Crystal & Space group & System & Method & Remark & Result & measured \\
\hline
CsCl-type CuZr & - & (111) in-plane biaxial strain of +1.5% & DFT-LDA & - & volume 16.5 Å³/atom & - \\
Ni$_3$Cu$_2$Al$_5$ & P4/mmm & ε_[110] = -3%, uniaxial & DFT (PBEsol) & - & uniaxial stress σ (positive in tension) -5.620 GPa & - \\
CuIn & P4/mmm & - & DFT (PBE) & doubtful & mean carrier speed at the Fermi energy 10.66 10⁵ m/s & - \\
HfGeO4 & I41/a & - & HSE06@PBE & - & calculated minimum direct energy gap 5.987 eV & - \\
TiNbMoN$_3$ & P3m1 & - & SevenNet-0 (machine-learned potential) & - & elastic constant C$_{44}$ 89.53 GPa; ν$_H$ 0.393; v$_L$ (polycrystal) 6.112 km/s; v$_t$ (polycrystal) 2.570 km/s; Debye temperature from elastic wave velocities 397.8 K & - \\
ordered W$_{0.5}$Mo$_{0.5}$O$_3$ & P4/mmm & under 3 GPa & DFT (PBE) & - & volume 13.8 Å³/atom & - \\
NbSeTe & - & sheet & HSE03 & - & calculated energy gap 0.00 eV & - \\
InLi2F3 & Immm & at 4.5 GPa & PBE+D3(BJ) & - & calculated energy gap 0.00 eV & - \\
PtPdTe$_2$Se$_2$ & P3m1 & - & PET-MAD-S 1.6 (machine-learned potential) & - & elastic constant C$_{44}$ 18.54 GPa & - \\
CaC$_2$-I & I4/mmm & - & DFT (PBE) & - & volume 16.2 Å³/atom & CaC2 (P-1): volume = 16.32 Å³/atom (diffraction) \\
HfZr$_2$N$_3$ & P$\bar{3}$m1 & using the HfTi$_2$N$_3$ cell parameters & LAK & - & near-Fermi-level density of states (DOS, window half-width ≈ 0.4 eV) 0.243 states/eV per atom & - \\
YAlN$_2$ & R$\bar{3}$m & under 12 GPa & DFT (PBEsol) & - & lattice parameter a 3.136 Å; cell length c 15.07 Å; crystallographic density D$_x$ 5.588 g/cc; mean distance to the closest neighbouring atom 2.159 Å & - \\
Ta$_2$Re$_2$S$_5$Te$_3$ & Cm & - & PBE+D3(BJ) & - & mean radius of the first coordination shell around the rhenium site 2.413 Å & - \\
Sr$_2$ScNbO$_6$ & P4/mmm & - & DFT (PBEsol) & without LO-TO splitting & top zone-centre optical mode 784 cm^-1 & - \\
Cr$_3$C$_2$N & P$\bar{6}$2m & - & SCAN & doubtful & volume 8.1 Å³/atom & - \\
BaIrAgIn2 & I4mm & - & r2SCAN meta-GGA & - & E$_f$ -0.31 eV/atom & - \\
CuAsBr$_4$ & C2/m & under 1 GPa & MACE-MPA-0+D3(BJ) (machine-learned potential) & without LO-TO splitting & top zone-centre optical mode 223 cm^-1 & - \\
sellaite (MgF$_2$) & - & under 2.5 GPa & HSE06 hybrid DFT & - & calculated energy gap 9.68 eV & MgF2 (P42/mnm) at ambient pressure: optical gap = 11.8 eV (single crystal) \\
TiSiO$_4$ & Pmc2$_1$ & - & MACE-MPA-0 (machine-learned potential) & - & volume 18.0 Å³/atom & - \\
Ga$_3$Al$_3$N$_5$As & Cm & (001) in-plane biaxial strain of -1% & MACE-MPA-0 (machine-learned potential) & - & volume 12.6 Å³/atom & - \\
B1 PbTe & - & ε_[001] = +2.4%, uniaxial & PBE0@PBE & - & calculated minimum direct energy gap 1.607 eV & unstrained PbTe (rocksalt, Fm-3m): smallest direct gap = 0.32 eV (300 K, direct) \\
LiMgAlF6 & P-31c & - & DFT-LDA & doubtful & reciprocal of the direction-averaged inverse hole effective mass 2.356 mₑ & - \\
W$_2$MoS$_6$ & - & 2D sheet & GFN1-xTB (tight binding) & - & electron effective mass 0.48 mₑ & - \\
Hf$_2$WSiC$_4$ & P3m1 & - & PET-OMAD-S (machine-learned potential) & - & volume 13.5 Å³/atom & - \\